Calculated properties

Calculations on Sr3BCNCl2 (Pnma) (T = 300 K) with r2SCAN yield a median speed (heat carriers along the worst direction) of 1.5 km/s and a median lifetime (heat carriers along the worst direction) of 3.8 ps.
Calculations on Mg2TaN3 (C2/m) with r2SCAN (remark: has imaginary modes; without LO-TO splitting) yield a highest zone-center phonon frequency of 731 cm⁻¹.
With r2SCAN+rVV10, we obtain for MgCdSe2 (I-42d) a rms displacement along one axis at 298 K (Mg) of 0.127 Å, a rms displacement along one axis at 298 K (Cd) of 0.138 Å and a rms displacement along one axis at 298 K (Se) of 0.120 Å.
With r2SCAN, we obtain for Ti4GeSi7 (I212121) a superconducting temperature at other mu star (0.10) of 0.17 K and a superconducting temperature at other mu star (0.16) of 0.00 K.
With r2SCAN+rVV10, we obtain for K2LaCl5 (Pnma) a mean on site force constant (K) of 32 N/m, a mean on site force constant (La) of 147 N/m and a mean on site force constant (Cl) of 53 N/m.
Calculations on MgIn2HfO6 (R3) with r2SCAN yield a static dielectric constant of 14.
With HSE06 + spin-orbit coupling, we obtain for n-type carriers in Ga4SnSb2Se (I-42m) a highest power factor over relaxation time (with a coefficient of at least 100 microvolt per K, 300 K) of 3.9 ×10¹⁰ W/(m K² s), a highest power factor over relaxation time (with a coefficient of at least 100 microvolt per K, 600 K) of 13 ×10¹⁰ W/(m K² s) and a highest power factor over relaxation time (with a coefficient of at least 100 microvolt per K, 900 K) of 32 ×10¹⁰ W/(m K² s).
Calculations on CaAlH5 (P21/c) (at 600 K) with r2SCAN yield a frequency below which heat is carried (50%) of 80 cm-1 and a frequency below which heat is carried (90%) of 159 cm-1.
Calculations on SrCuO2(O2) (P-1) with r2SCAN (remark: without LO-TO splitting) yield a highest zone-center phonon frequency of 1181 cm⁻¹.
With r2SCAN + spin-orbit coupling, we obtain for holes in Sr3Hf2TiO9 (P-3m1) a Seebeck coefficient at 900 K (doping 1e+18 per cm³) of 844 μV/K, a Seebeck coefficient at 900 K (doping 1e+19 per cm³) of 646 μV/K, a Seebeck coefficient at 900 K (doping 1e+20 per cm³) of 448 μV/K and a Seebeck coefficient at 900 K (doping 1e+21 per cm³) of 250 μV/K.
With HSE06 + spin-orbit coupling, we obtain for n-type carriers in 1T-hafnium disulphide (P-3m1) a highest power factor over relaxation time (300 K) of 31 ×10¹⁰ W/(m K² s), a highest power factor over relaxation time (600 K) of 79 ×10¹⁰ W/(m K² s) and a highest power factor over relaxation time (900 K) of 120 ×10¹⁰ W/(m K² s).
With r2SCAN+rVV10, we obtain for ScPSe2S2 (P-1) (T = 300 K) a lattice thermal conductivity within one 100 nm grain (a) of 2.5 W/(m K), a lattice thermal conductivity within one 100 nm grain (b) of 1.7 W/(m K) and a lattice thermal conductivity within one 100 nm grain (c) of 0.59 W/(m K).
Calculations on Ag2CuPSe4 (I-4) with r2SCAN + spin-orbit coupling (remark: The undoped crystal's own electrons and holes change the coefficient by 10 μV/K or more up to 10¹⁸ per cm³ at 600 K and up to 10¹⁹ at 900 K, and the second set's often at heavier doping and lower temperature too. Those values, of which some even have their sign reversed, hang on the gap, and on giving electrons and holes the same relaxation time. r2SCAN usually makes a gap too narrow. HSE06 gives these bands a gap of 1.22 eV) yield a undoped Seebeck coefficient with scattering by density of states (600 K) of -422 μV/K and a undoped Seebeck coefficient with scattering by density of states (900 K) of -254 μV/K.
Calculations on Ba2Cu(BO3)2 (C2/m) (T = 300 K) with r2SCAN yield a frequency below which heat is carried in 100 nm grains (50%) of 70 cm-1 and a frequency below which heat is carried in 100 nm grains (90%) of 207 cm-1.
In the lab, NaClO4 (Cmcm) shows a refractive index of 1.4617 (orthorhombic, at 589 nm) and a size of the birefringence of 0.012. With r2SCAN, we obtain for orthorhombic sodium perchlorate an electronic permittivity of 2.17, an ionic permittivity of 2.70, a refractive index of 1.47, a birefringence of 0.015, a reflectance below the gap of 0.037 and an electronic polarisability of 5.31 Å³ per formula unit.
With HSE06 + spin-orbit coupling, we obtain for AgIn2SbTe2 (I-4m2) a undoped Seebeck coefficient (300 K) of -374 μV/K, a undoped Seebeck coefficient (600 K) of -190 μV/K and a undoped Seebeck coefficient (900 K) of -132 μV/K.
In the lab, PbO (Pbcm) shows a refractive index of 2.61 (mineral optics) and a size of the birefringence of 0.2 (massicot, at 671 nm, greatest minus least index, Li light). With r2SCAN and r2SCAN+rVV10, we obtain for β-PbO (Pbcm) an electronic permittivity of 6.21, an ionic permittivity of 68.9, a refractive index of 2.49, a birefringence of 0.173, a reflectance below the gap of 0.183 and an electronic polarisability of 5.82 Å³ per formula unit.
Calculations on the B 1s core level of Mo3B2 (P4/mbm) (reference: ZrB2, in space group 191) with r2SCAN yield a binding energy from the Fermi level of 188.09 eV, a binding energy shift of 0.19 eV, an initial state part of the shift of 0.50 eV and a screening part of the shift of -0.31 eV.
Experiment gives Ba2Si3O8 (P21/c) a refractive index of 1.625 (at 589 nm, middle principal value). Calculations on Ba2Si3O8 (P21) with HSE06 yield an electronic permittivity of 2.61, a refractive index of 1.61, a birefringence of 0.024, a reflectance below the gap of 0.055 and an electronic polarisability of 17.0 Å³ per formula unit.
With r2SCAN+rVV10, we obtain for defect chalcopyrite cadmium gallium selenide (T = 600 K) a lattice thermal conductivity (a) of 2.1 W/(m K), a lattice thermal conductivity (b) of 2.1 W/(m K) and a lattice thermal conductivity (c) of 2.5 W/(m K).
With r2SCAN+rVV10, we obtain for P2S3 (diphosphorus trisulfide) (Pmn21) (T = 600 K) a lattice thermal conductivity within one 100 nm grain (a) of 3.5 W/(m K), a lattice thermal conductivity within one 100 nm grain (b) of 0.40 W/(m K) and a lattice thermal conductivity within one 100 nm grain (c) of 1.7 W/(m K).
Calculations on SrCu2O4 (I41/a) with r2SCAN yield an isochoric specific heat at 298 K of 0.479 J/(g K).
In the lab, LiCa2C3H (P4/mbm) shows a volume of 12.48 Å³/atom (150 K, diffraction). Calculations on LiCa2C3H (P4/mbm) with r2SCAN yield a volume of 12 Å³ per atom.
With r2SCAN+U, we obtain for O'3-sodium manganese dioxide an isochoric specific heat at 298 K of 0.717 J/(g K).